First-principles data

compound	symmetry	functional	formation energy per atom [eV/atom]	experiment
orthorhombic CoNiAl6	Pmc21	r2SCAN meta-GGA	-0.38	-
monoclinic CaCrRhO4	P21/m	r2SCAN+U	-2.18	-
LaMnSi2	Cmcm	GGA-PBE	-0.60	-
triclinic Cs3SbS2F4	P1	r2SCAN meta-GGA	-2.13	-
orthorhombic Mn2Cu2AsP	C222	r2SCAN meta-GGA	-0.29	-
triclinic IrSi3BP4	P1	GGA-PBE	-0.45	-
hexagonal LiF	P63/mmc	r2SCAN+rVV10	-3.17	LiF (Fm-3m): formation enthalpy = -616.9 kJ/mol (298 K, NIST-JANAF thermochemical tables)
trigonal Gd2SnI2	P-3m1	r2SCAN+rVV10	-1.28	-